Computed values

At the LDA level, tetragonal ordered Ge0.8Sn0.2 (#119) shows a bulk modulus of 64 GPa.
At the PET-OMat-S (machine-learned potential) level, ilmenite-type ZnSnO3 (+1.5% biaxial strain parallel to (0001), zero out-of-plane strain) shows an energy relative to the unstrained cell of 6.222 meV/atom and a mean in-plane stress, positive in tension of 5.471 GPa.
According to GW (G0W0 from LDA), rock-salt CaS (Fm-3m) (+1% uniaxial strain along [001]) has a theoretical band gap of 4.27 eV. Experiment gives unstrained CaS (Fm-3m) a band gap of 4.4 eV (indirect).
At the GGA-PBEsol level, monoclinic GaAlO3 (#8) (-1.5% equibiaxial strain in (001)) shows an energy relative to the unstrained cell of 5.035 meV/atom and a mean in-plane stress, positive in tension of -5.082 GPa.
According to LAK, monoclinic ordered PdGe0.25Si0.75 (#6) (remark: doubtful: it includes the strain energy of another functional's geometry) has an energy of formation of -0.29 eV per atom.
According to GFN1-xTB (tight binding), monoclinic ordered MoS0.25Se1.75 (#8) (+0.8% equibiaxial strain in (100)) (remark: doubtful: it relaxed to a cell whose proportions differ from the given one's by over 8%) has a theoretical band gap of 0.85 eV.
At the GGA-PBEsol level, rock salt PbTe (#225) (remark: doubtful) shows a mean electronic relative permittivity of 30.39 and a long-wavelength refractive index (mean over directions) of 5.512. Experiment gives it an electronic permittivity of 33 (300 K) and a refractive index of 5.7 (infrared).
According to GGA-PBEsol, Cd2ZnTe3 (Cmc21) (-1% biaxial strain in the (010) plane) has a mean electron mass of 0.07 electron masses.
According to GGA-PBEsol, trigonal Rh3Si2 (#164) (+2% equibiaxial strain in (0001)) has a density of states within about 0.2 eV of the Fermi level of 0.235 states/eV per atom, an energy relative to the unstrained cell of 11.52 meV/atom and a mean in-plane stress, positive in tension of 6.738 GPa.
At the r²SCAN level, rutile-type TaO2 shows a density of states within about 0.2 eV of the Fermi level of 0.353 states/eV per atom.
According to GGA-PBE, cubic Cu2AuAl (#216) (constrained to the Cu2AuSn lattice) has a density of states within about 0.2 eV of the Fermi level of 0.303 states/eV per atom and a mean Fermi velocity of 11.63 10⁵ m/s.
At the GGA-PBE level, orthorhombic BaAl2HfO6 (#44) shows a theoretical band gap of 3.90 eV.
According to LDA, anatase-type SnO2 (I41/amd) has a density of 6.214 g/cm³, a mean distance to the nearest neighbour of 2.045 Å, a lattice constant a of 3.977 Å, a lattice constant c of 10.18 Å and a mean distance from the Sn site to its 6 nearest neighbours of 2.053 Å. As measured, SnO2 (rutile, P42/mnm) has a density of 6.85 g/cm³.
According to BLYP, trigonal ordered Mg0.5Zn0.5S0.75Se0.25 (#156) has a hole mass (harmonic mean over directions) of 0.429 m_e.
According to GGA-PBE, orthorhombic Fe2CoNi (#47) (+2% equibiaxial strain in (100)) has a density of states within about 0.2 eV of the Fermi level of 1.012 states/eV per atom, a mean Fermi velocity of 2.959 10⁵ m/s, a spin polarisation near the Fermi level of -53.54 % and a largest spin moment on one atom of 2.583 μB.
At the r²SCAN level, PtTi3Si4 (Amm2) (remark: doubtful: it includes the strain energy of another functional's geometry) shows an energy of formation of -0.51 eV per atom.
At the PET-MAD-S 1.6 (machine-learned potential) level, tetragonal Ca2Pb3Ga3 (#115) shows a volume of 25.3 Å³ per atom.
According to LAK, monoclinic ordered Mg0.375Zn0.625Se (#6) has a mean electron mass of 0.18 electron masses.
According to HSE06@PBE, trigonal Ga6P5As (#156) (+2% equibiaxial strain in (0001)) has a theoretical band gap of 1.36 eV.
At the GGA-PBE level, cubic ordered RbTa0.5Nb0.5S3 (#225) shows a lowest optical phonon at the zone centre (negative if imaginary) of -110.6 cm⁻¹.
According to r²SCAN, CdCl2 (P42/mnm) has a theoretical smallest direct gap of 3.132 eV. When CdCl2 (R-3m) is measured, the band gap is 6.4 eV (single crystal, near-normal-incidence reflectance).
According to MS2, tetragonal CaCo2Ge2 (#139) (constrained to the YCo2Ge2 lattice) has a theoretical band gap of 0.00 eV.
According to PBE+U, Ba2La2V4O11 (Cmmm) has a volume of 13.6 Å³ per atom.
According to r²SCAN, YSc2InN4 (I-4m2) (-2% uniaxial strain along [001]) has a theoretical band gap of 1.11 eV.